{"compound": "Y5Pd4Ga", "space_group": "P4/mmm", "method": "DFT (PBEsol)", "compression modulus [GPa]": 93}
{"compound": "monoclinic HfZrS₃", "space_group": "C2/m", "method": "r2SCAN meta-GGA", "lattice parameter a [Å]": 6.258, "b [Å]": 10.81, "unit cell dimension c [Å]": 6.316, "D_calc [g cm⁻³]": 6.041, "average distance from each atom to its closest neighbor [Å]": 2.521, "β (conventional cell) [degrees]": 109.7}
{"compound": "L21 HfPd₂Al", "method": "MGGAC", "electronic density of states near the Fermi level (within about 0.2 eV) [states/eV per atom]": 0.572, "⟨vF⟩ [10⁵ m/s]": 4.620}
{"compound": "tetragonal LaNiGeN", "space_group": "P4/nmm", "system": "(100) facet, 3.8 Å film", "method": "r2SCAN meta-GGA", "electronic density of states near the Fermi level (within about 0.2 eV) [states/eV per atom]": 0.204}
{"compound": "monoclinic Sn₂GeS₂Se₄", "space_group": "C2/m", "system": "sheet, 1 layer", "method": "HISS", "EA [eV]": 5.33}
{"compound": "orthorhombic Ta₄Ni₃", "space_group": "Cmmm", "system": "neutral missing tantalum atom (V_Ta) (14-fold site), 28-atom cell", "method": "DFT (PBEsol)", "electronic density of states near the Fermi level (within about 0.4 eV) [states/eV per atom]": 0.937}
{"compound": "trigonal Nb₂CSTe", "space_group": "P3m1", "system": "sheet, 1 layer", "method": "r²SCAN+D3(BJ)", "cleavage energy [J/m2]": 0.63}
{"compound": "MgMoF6", "space_group": "C2/m", "system": "sheet, 1 layer", "method": "r²SCAN+D3(BJ)+SOC", "maximum atom-resolved spin moment [Bohr magnetons]": 1.720, "maximum absolute site-resolved orbital moment m_orb [Bohr magnetons]": 0.085}
{"compound": "orthorhombic K₂AuCoO₄", "space_group": "Amm2", "system": "(010) facet, 6.6 Å film", "method": "r2SCAN meta-GGA", "E_surf [J/m2]": 0.27}
{"compound": "PdAu4In2", "space_group": "Cmmm", "system": "neutral Pd-on-In antisite, 28-atom cell, from the pure elements", "method": "DFT (PBEsol)", "formation energy E_f [eV]": 0.74}
{"compound": "triclinic CuC₄NH₃I", "space_group": "P1̄", "system": "sheet, 2 layers", "method": "DFT-LDA", "theoretical direct band gap [eV]": 0.686, "experimental value": "bulk CuC4NH3I (P-1): optical gap = 2.28 eV (powder, diffuse reflectance)"}
{"compound": "RhPt2Cu4Ni", "space_group": "I4/mmm", "method": "MACE-MPA-0 (machine-learned potential)", "single-crystal elastic constant C44 [GPa]": 101.4, "highest Γ-point phonon frequency of the simulation cell [cm⁻¹]": 236.9, "formation energy referenced to the I4/mmm phases of RhPt₂Cu₅ and RhPt₂Ni₅ [meV/atom]": 40.69, "νH": 0.333, "polycrystalline longitudinal sound velocity [km/s]": 4.460, "aggregate shear-wave velocity VS [km/s]": 2.232}
{"compound": "cubic IrRhZnSi", "space_group": "F4̄3m", "system": "(110) facet, 4.2 Å film", "method": "DFT (PBEsol)", "remark": "doubtful", "electronic density of states near the Fermi level (within about 0.2 eV) [states/eV per atom]": 0.605}
{"compound": "hexagonal VS", "space_group": "P6̄m2", "system": "(112̄0) facet, 9.3 Å film", "method": "DFT (PBEsol)", "magnetic moment [μB per atom]": 0.30}
{"compound": "K2GeSe3", "space_group": "P-1", "system": "Sr substituting for K (site 1 of 2), 1 in 12", "method": "DFT (PBEsol)", "theoretical width of the largest electronic gap close to EF [eV]": 1.386, "theoretical energy separation between the highest filled and lowest empty states [eV]": 0.000}
{"compound": "HgP2", "space_group": "P-3m1", "system": "neutral P vacancy, 27-atom cell, P-rich", "method": "PET-MAD-S 1.6 (machine-learned potential)", "remark": "doubtful: it includes the strain energy of another functional's geometry", "formation energy E_f [eV]": 1.94}
{"compound": "cubic SrLaAuIn", "space_group": "F4̄3m", "system": "lanthanum-site calcium (Ca_La), 1 in 8", "method": "vdW-DF2", "electronic density of states near the Fermi level (within about 0.4 eV) [states/eV per atom]": 0.715}
{"compound": "orthorhombic Zn₃SSeTe", "space_group": "Imm2", "system": "(100) facet, 8.1 Å film", "method": "r2SCAN meta-GGA", "average distance from each atom to its closest neighbor [Å]": 2.386, "distance between the top and bottom atomic planes of the slab [Å]": 6.511, "shortest interatomic distance d_min [Å]": 2.282}
{"compound": "RbLiCrO4", "space_group": "P31c", "system": "F substituting for O (5-fold site), 4.17% F", "method": "DFT (PBEsol)", "total magnetization of the cell [Bohr magnetons]": 1, "maximum atom-resolved spin moment [Bohr magnetons]": 0.711}
{"compound": "CuAsO4", "space_group": "C2/c", "system": "N substituting for O (site 2 of 2), 3.12% N", "method": "DFT (PBEsol)", "total magnetization of the cell [Bohr magnetons]": 1, "maximum atom-resolved spin moment [Bohr magnetons]": 0.625}
{"compound": "Pt3Cu2", "space_group": "R-3m", "system": "(0001) surface, 10.8 Å film", "method": "DFT-LDA", "remark": "doubtful", "work function φ [eV]": 6.10}
{"compound": "monoclinic NaLa₂RuO₆", "space_group": "P2₁/c", "system": "sodium-site magnesium (Mg_Na), 1 in 4", "method": "SCAN+rVV10", "remark": "not the ground state; doubtful: it includes the strain energy of another functional's geometry", "substitutional energy [eV]": -2.12}
{"compound": "orthorhombic Hf₃Cr₂FeAu₃Si₆", "space_group": "F222", "method": "r2SCAN meta-GGA", "electronic density of states near the Fermi level (within about 0.4 eV) [states/eV per atom]": 0.490, "spin polarization near EF [%]": -13.95, "maximum atom-resolved spin moment [Bohr magnetons]": 3.260, "formation energy referenced to the I4̄m2 phases of HfFeAuSi₂ and HfCrAuSi₂ [meV/atom]": -17.56}
{"compound": "tetragonal LaCrCl₅F", "space_group": "I4mm", "method": "DFT (PBEsol)", "highest Γ-point phonon frequency of the simulation cell [cm⁻¹]": 449.2, "maximum atom-resolved spin moment [Bohr magnetons]": 2.470}
{"compound": "cubic La₃CBi", "space_group": "Pm3̄m", "method": "r²SCAN+SOC", "V/N [Å3/atom]": 28.5}
{"compound": "trigonal Cd₆SSeTe₄", "space_group": "P3m1", "method": "HSE06 hybrid DFT", "theoretical width of the largest electronic gap close to EF [eV]": 1.078, "theoretical energy separation between the highest filled and lowest empty states [eV]": 1.078}
{"compound": "BaPdSn", "space_group": "P213", "system": "(110) surface, 10.0 Å film", "method": "AM05", "electronic density of states near the Fermi level (within about 0.2 eV) [states/eV per atom]": 0.443}
{"compound": "Pt3SnSeS7", "space_group": "Cm", "system": "Au substituting for Pt (site 3 of 3), 8.33% Au", "method": "rVV10", "total magnetization of the cell [Bohr magnetons]": 0.999, "maximum atom-resolved spin moment [Bohr magnetons]": 0.192}
{"compound": "monoclinic Mg₂Cd₃Te₅", "space_group": "Cm", "method": "optPBE-vdW", "theoretical width of the largest electronic gap close to EF [eV]": 1.268, "theoretical energy separation between the highest filled and lowest empty states [eV]": 1.268, "experimental value": "Cd0.6Mg0.4Te (alloy, F-43m): band gap = 2.35 eV (film, 5 K)"}
{"compound": "Ni5Ga2Si", "space_group": "I4/mmm", "system": "(100) surface, 9.1 Å film", "method": "r2SCAN meta-GGA", "work function φ [eV]": 4.83}
{"compound": "orthorhombic ZrCoGe", "space_group": "Pnma", "system": "(001) facet, 14.3 Å film", "method": "HSE06 hybrid DFT", "theoretical band gap Eg [eV]": 0.00}
{"compound": "Ta", "space_group": "P63/mmc", "method": "HSE12s", "electronic density of states near the Fermi level (within about 0.4 eV) [states/eV per atom]": 0.582}